DFT results

Compound & Symmetry & Case & Functional & Result & measured \\
\hline
Na2BeSiO4 & Pc & - & DFT-PBEsol & avg. NN distance at the Na site (4 neighbors) 2.328 angstrom & - \\
FeNi & Pmmn & under biaxial strain of +2% in the (001) plane & DFT-r2SCAN & net magnetization 1.75 μB/atom & unstrained Fe0.5Ni0.5 (alloy, Fm-3m): saturation moment per atom 1.69 μB (experimental value quoted from Swartzendruber et al.) \\
ordered Ta₀.₅Nb₀.₅N & P-3m1 & under biaxial strain of -1.2% in the (0001) plane & DFT-PBE & cell length a 2.939 angstrom; c 11.28 angstrom; mass density 11.88 g/cm³; mean distance to the closest neighbouring atom 2.202 angstrom; shortest Nb nearest-neighbour distance 2.201 angstrom; distance from niobium to the furthest atom in its first coordination sphere 2.213 angstrom & - \\
Y₂GeSiO₇ & Cm & uniaxially strained by -0.75% along [001] & DFT-PBE & theoretical electronic band gap 4.40 eV & - \\
LiFe6Ge4 & R-3m & -0.75% biaxial strain in the (0001) plane & DFT-PBEsol & maximum local spin moment 1.594 μ_B; elastic strain energy 1.747 meV/atom; average in-plane stress (tensile positive) -3.006 GPa & - \\
MoTiS₄ & P-6m2 & - & optB88-vdW & heat of formation -1.38 eV per atom & - \\
TaNb2AsO10 & Amm2 & - & DFT-r2SCAN & average volume per atom 15.9 Å^3/atom & - \\
CoRuNi & P3m1 & - & DFT-PBEsol & mass density 10.46 g/cm³; mean distance to the closest neighbouring atom 2.484 angstrom; cell length a 2.559 angstrom; c 6.118 angstrom; avg. NN distance at the Ru site (12 neighbors) 2.552 angstrom & - \\
ordered In₀.₅Ga₀.₅ & Aem2 & +2.4% strain along [001], no Poisson relaxation & LAK & N(E) within ~0.2 eV of E_F 0.194 states/eV per atom & - \\
Ga3InAs3Sb & Cm & - & DFT-r2SCAN & mass density 5.439 g/cm³; mean distance to the closest neighbouring atom 2.499 angstrom; cell length a 13.77 angstrom; lattice constant b 4.168 angstrom; c 7.244 angstrom; angle between the a and c axes of the conventional cell 99.92 deg & - \\
VHfO₄ & P2₁ & ferromagnetic (010) planes stacked antiferromagnetically & DFT-PBE & maximum local spin moment 0.712 μ_B; energy relative to the solution obtained from ferromagnetic initial spins 66.13 meV per V atom & - \\
Ga5P3As2 & R3m & - & DFT-r2SCAN & harmonic average of the effective mass of holes over crystal directions 0.187 m_e & - \\